DFT results

formula; symmetry; system; method; result; observed
CsRbI3; Cm; -; r2SCAN+rVV10, for the best-conducting or the mean polarisation; "photon energy at which the imaginary part of the interband dielectric function reaches 1 (highest-conductivity polarization or polarization average) 5.11 eV; lowest plasmon resonance energy (max-conductivity or avg. polarization) 2.96 eV"; -
L12 Pt3Ge; Pm-3m; wavelength: 800, thickness: 10; PBEsol, from the optical spectrum; plasma frequency of the Drude term 2.87 eV; -
YIrAl; Pnma; -; DFT-PBE; "minimum plasma frequency over all directions 2.02 eV; intraband plasma frequency maximised over crystal directions 4.21 eV; rms group velocity of electrons at the Fermi energy 3.64 10⁵ m/s; ρλ product 17.1 10⁻¹⁶ Ω m²; ρλ along the best axis 11.0 10⁻¹⁶ Ω m²; resistivity times electron mean free path along the axis where the product is largest 44.6 10⁻¹⁶ Ω m²"; -
Pd4Be3; P4/mmm; -; DFT-PBEsol; "smallest principal value of the phonon-limited resistivity tensor at 300 K 4.99 μΩ-cm; electrical resistivity anisotropy ratio (max/min) 1.03; Ziman resistivity ρ_e-ph at T = 77 K 0.67 μΩ-cm; phonon-limited temperature coefficient of resistivity α (300 K) 0.40 % per K; Drude scattering time τ at 300 K 23.7 fs; unscreened plasma energy ħω_p calculated with the PBEsol functional 6.38 eV"; -
wurtzite BeS; -; -; DFT-r2SCAN; formation energy from the elements -1.21 eV per atom; BeS (F-43m): formation enthalpy -56.1 kcal/mol (298 K)
RbCuSe; P6_3/mmc; -; r2SCAN+rVV10; "ρ 4.95 g/cc; ΔE vs. competing phases 14 meV/atom; cohesive energy E_c 3.33 eV per atom"; -
RbYSnF6; P2_1/m; temperature: 300; Boltzmann equation in PET-MAD, on a structure that the potential relaxed and DFT didn't; "proportion of lattice thermal conductivity due to interband phonon tunnelling at 300 K (Boltzmann transport, machine-learned interatomic potential) 32 %; relative contribution of four-phonon processes to the scattering of heat-carrying modes at 300 K, from the Boltzmann transport equation with a machine-learned potential 13 %; mean free path above which phonons carry half of the heat at 300 K (Boltzmann transport, machine-learned potential) 6.2 nm"; -
Lu2MgSe4; R-3m; temperature: 300, bands: hse06, carriers: holes, doping: 19; strained cells' stresses (r2SCAN+rVV10); longitudinal modulus C_L as entered in AMSET 69 GPa; -
LiMnN; R-3m; -; DFT-r2SCAN; formation energy from the elements -0.51 eV per atom; -
Nb2In7C; R-3m; -; DFT-PBEsol; "ρ 7.83 g/cc; D(E_F) 0.40 per eV per atom"; -
KBaNiGe; Cmcm; -; DFT-r2SCAN; calculated E_g 0.00 eV; -
Y10C4I11; C2/m; -; r2SCAN+rVV10; "degree of current spin polarization (negative when minority-spin dominated) 0.0 %; rms group velocity of electrons at the Fermi energy 3.15 10⁵ m/s; minimum plasma frequency over all directions 0.46 eV; ρλ product 68.5 10⁻¹⁶ Ω m²; ρλ along the best axis 25.7 10⁻¹⁶ Ω m²; resistivity times electron mean free path along the axis where the product is largest 473.8 10⁻¹⁶ Ω m²"; -
FeSbO4; Cmmm; -; DFT-r2SCAN; "maximum on-site magnetic moment 3.94 μ_B; μ_0M_s 0.00 T"; -
ZrIr3B; Pm-3m; -; r2SCAN, from the Fermi surface; direction-averaged plasma frequency 0.91 eV; -
La2NCl3; Ibam; -; DFT-HSE06; calculated smallest direct gap 4.47 eV; -
BaAg2S2; P-3m1; -; optB86b-vdW; V/N 23.6 Å³ per atom; volume 23.97 Å³/atom (diffraction)